Calculated properties

| crystal | space group | theory | remark | result | measured |
|---|---|---|---|---|---|
| Ru5Si3 | Pbam, #55 | DFT-PBEsol | - | shear modulus of elasticity 124 GPa; modulus of elasticity 324 GPa | - |
| lithium calcium silicate | I-42m, #121 | DFT-r2SCAN | - | crystal density 2.97 g cm⁻³; energy relative to the most stable decomposition products -19 meV atom⁻¹; crystal binding energy relative to isolated atoms 5.57 eV/atom | - |
| TiBa3O5 | I4/mcm, #140 | G0W0@r²SCAN (with r²SCAN's spin-orbit coupling added) | - | theoretical spin-orbit-corrected G0W0 minimum direct gap 4.77 eV; lowest direct bandgap relative to the fundamental bandgap (one-shot GW with spin-orbit interaction) 0.01 eV | - |
| scheelite-type scandium vanadate | - | DFT-HSE06 | - | theoretical E_g 3.98 eV | ScVO4 (I41/amd): optical gap = 3.49 eV (77 K, lowest band of the luminescence excitation spectrum) |
| α-titanium nitride bromide | - | optB86b-vdW | - | crystal density 4.29 g cm⁻³; energy relative to the most stable decomposition products -19 meV atom⁻¹ | - |
| CdAsP | I212121, #24 | DFT-r2SCAN | - | magnetic moment 0.00 μB/atom | - |
| Sc5Se8 | C2/m, #12 | r²SCAN+rVV10 | - | magnetic moment 0.00 μB/atom | - |
| Ru3Co | P63/mmc, #194 | DFT-r2SCAN | - | magnetic moment 0.00 μB/atom | - |
| Pd5Se8 | F-43m, #216 | DFT-r2SCAN | - | average interband ε_2 from 800 to 2500 nm 27.2; average C_abs/V of a small sphere in water (λ = 700–1350 nm) 4.2 μm² per μm³; average C_abs/V of a small sphere in water (λ = 400–700 nm) 16.3 μm² per μm³ | - |
| B-type dysprosium oxide | - | a photodiode's simulation (drift-diffusion, with HSE06's gap and AMSET on r²SCAN's bands) | - | photodiode 3 dB bandwidth 1.08 GHz; bandwidth-efficiency product (BEP) 0.36 GHz; saturation photocurrent per unit area 919.1 A/cm²; photodiode quantum efficiency (QE) at 213 nm 33 % | - |
| Th2CN | R-3m, #166 | DFT-r2SCAN | - | lowest principal plasma energy 4.69 eV; ratio of the second-largest to the largest principal plasma energy 0.91; solar absorptance α_s (flat surface) 55 %; visible light transmission (VLT) at 10 nm film thickness 52 %; −ε_1/ε_2 at 800 nm 0.00; reflectance at 800 nm 16 % | - |
| MgVO3 | Cmcm | r²SCAN+U | without scattering by spins | BTE-calculated LTC along the a axis at 300 K using r2SCAN+U 13.57 W/mK; b-axis lattice thermal conductivity κ_l at T = 300 K from Boltzmann transport theory at the r²SCAN+U level 10.37 W/mK; lattice thermal conductivity along the c axis at 300 K (BTE, r2SCAN+U) 12.99 W/mK; largest principal value of the r2SCAN+U BTE lattice thermal conductivity tensor at 300 K 13.57 W/mK; κ_l,avg (300 K, isotopically pure, BTE, r²SCAN+U) 12.39 W/mK | - |